First-principles data

cubic TiS2 (space group Fd-3m), Cu substituting for Ti, 25% Cu; DFT-PBEsol; lattice constant a 9.586 Å; average distance from the dopant site to its 6 nearest neighbors 2.381 Å; relative variation of the volume per atom -0.969 %
hexagonal perovskite NiBaO3, W(Ni), site fraction 1/6; DFT-r2SCAN; lattice constant a 5.698 Å; c 4.872 Å; average distance from the dopant site to its 6 nearest neighbors 1.928 Å; relative variation of the volume per atom 3.867 %
Ag2BeI4 (space group I-42m); DFT-HSE06; lattice constant a 6.602 Å; c 11.67 Å; D_calc 4.782 g/cm^3; mean NN distance 2.544 Å; separation of the closest pair of atoms 2.417 Å
SnCu2Pd6Sr4Sb7 (space group Imm2), two solute atoms far from each other; DFT-r2SCAN; lattice constant a 9.257 Å; unit cell dimension b 9.363 Å; c 21.50 Å; d_min(Sn–Sn) 6.583 Å
Zn2Ca3As4 (space group C2/m), Mg(Zn), site fraction 1/8; DFT-r2SCAN; lattice constant a 15.45 Å; unit cell dimension b 4.185 Å; c 6.771 Å; average distance from the dopant site to its 4 nearest neighbors 2.615 Å; relative variation of the volume per atom 0.890 %
AlInPSb (space group P3m1); DFT-r2SCAN; lattice constant a 4.218 Å; c 7.079 Å
SnRh2Cr (space group I4/mmm); DFT-r2SCAN; lattice constant a 4.111 Å; c 7.166 Å [measured: a = 4.09, c = 7.16 Å]
NiPtRh2 (space group P4/mmm); DFT-PBEsol; lattice constant a 3.744 Å; c 3.781 Å
SC16 GaAs, P(As), site fraction 1/16; DFT-r2SCAN; lattice constant a 6.948 Å; average distance from the dopant site to its 4 nearest neighbors 2.410 Å; relative variation of the volume per atom -0.666 %
Co2MoSi3 (space group R3m); DFT-PBEsol; lattice constant a 3.804 Å; c 18.96 Å; D_calc 6.250 g/cm^3; mean NN distance 2.320 Å; separation of the closest pair of atoms 2.304 Å
Fe3Ge (space group Fm-3m), Cr substituting for Ge, 1 in 8; DFT-r2SCAN (remark: doubtful); lattice constant a 5.753 Å; average distance from the dopant site to its 8 nearest neighbors 2.466 Å; relative variation of the volume per atom 0.042 %
Hf2Ge (space group I4/mcm), Ni substituting for Ge, 1 in 8; DFT-r2SCAN; lattice constant a 6.583 Å; c 5.282 Å; average distance from the dopant site to its 10 nearest neighbors 2.740 Å; relative variation of the volume per atom -0.593 %
NiIr9Fe2 (space group P4/mmm), Mn(Ni), site fraction 1/4; DFT-PBEsol (remark: doubtful); lattice constant a 3.763 Å; c 11.28 Å; average distance from the dopant site to its 12 nearest neighbors 2.653 Å; relative variation of the volume per atom 1.096 %
CuAgSrGe2 (space group I-4m2), Al(Ge), with 10% aluminum; DFT-r2SCAN; lattice constant a 4.377 Å; c 10.47 Å; average distance from the dopant site to its 5 nearest neighbors 2.545 Å; relative variation of the volume per atom 0.166 %
Ca2VO3 (space group C2/m), Zr substituting for V, 1 in 8; DFT-HSE06; lattice constant a 5.695 Å; unit cell dimension b 3.296 Å; c 7.918 Å; average distance from the dopant site to its 6 nearest neighbors 2.286 Å; relative variation of the volume per atom 1.024 %
Au5Cr3 (space group Cmmm), Cu(Cr) (8-fold site), with 16.7% copper; DFT-r2SCAN (remark: not the ground state); lattice constant a 7.540 Å; unit cell dimension b 8.394 Å; c 4.227 Å; average distance from the dopant site to its 8 nearest neighbors 2.741 Å; relative variation of the volume per atom -2.015 %
MgCaP (space group I4/mmm); DFT-r2SCAN; lattice constant a 4.128 Å; c 14.94 Å; D_calc 2.487 g/cm^3; mean NN distance 2.873 Å; separation of the closest pair of atoms 2.819 Å
MoAl4 (space group Cm), Ge substituting for Al (site 1 of 7), 1 in 24; DFT-r2SCAN; lattice constant a 5.230 Å; unit cell dimension b 17.66 Å; c 5.208 Å; average distance from the dopant site to its 13 nearest neighbors 2.908 Å; relative variation of the volume per atom -0.190 %
Bi3Te2Se (space group P-3m1); r2SCAN+rVV10; lattice constant a 4.351 Å; c 24.31 Å
ZnTe (space group P6422), Sn(Zn), site fraction 1/12; DFT-HSE06; lattice constant a 4.322 Å; c 9.940 Å; relative variation of the volume per atom 2.881 %
AuPd7 (space group Fm-3m); DFT-r2SCAN; lattice constant a 7.874 Å
PdCa2 (space group P31m), Zn(Pd) (site 2 of 2), site fraction 1/9; DFT-r2SCAN; lattice constant a 8.002 Å; c 4.425 Å; average distance from the dopant site to its 9 nearest neighbors 3.259 Å; relative variation of the volume per atom 1.396 %
Mo13Ta3 (space group Amm2), Hf(Ta) (site 1 of 2), site fraction 1/6; DFT-r2SCAN; lattice constant a 8.989 Å; unit cell dimension b 6.367 Å; c 8.992 Å; average distance from the dopant site to its 8 nearest neighbors 2.791 Å; relative variation of the volume per atom 0.421 %
NiSi2 (space group Fm-3m), Re(Ni), site fraction 1/8; DFT-r2SCAN; lattice constant a 5.429 Å; average distance from the dopant site to its 8 nearest neighbors 2.402 Å; relative variation of the volume per atom 2.254 %